Calculated properties

Compound & Space group & expt. & Method & Remark & Result \\
\hline
fcc Fe & Fm-3m & C12 122 GPa (fcc, 1428 K), C44 77 GPa (γ (fcc), single crystal, 1428 K, adiabatic, approximate), ordered moment 0.7 μB (fcc, for Fe, metastable fcc phase) & DFT-PBE & not the ground state & elastic modulus C$_{12}$ 150.9 GPa; elastic modulus C$_{44}$ 185.4 GPa; highest spin magnetic moment among all atomic sites 1.056 Bohr magnetons \\
Ni & - & C12 150 GPa (fcc, single crystal, 300 K), C44 124.7 GPa (cubic, single crystal, 298 K), ordered moment 0.62 μB (for Ni, neutron scattering), Poisson's ratio 0.31 (fcc), longitudinal speed of sound 6040 m/s, or 6.04 km/s (298 K), transverse speed of sound 2929 m/s, or 2.929 km/s (293 K, unmagnetized, soft) & DFT-PBEsol & - & elastic modulus C$_{12}$ 182.8 GPa; elastic modulus C$_{44}$ 147.2 GPa; highest spin magnetic moment among all atomic sites 0.657 Bohr magnetons; ν$_{H}$ 0.297; polycrystalline longitudinal elastic wave velocity v$_{l}$ 6.271 km s⁻¹; polycrystalline shear wave velocity 3.372 km s⁻¹ \\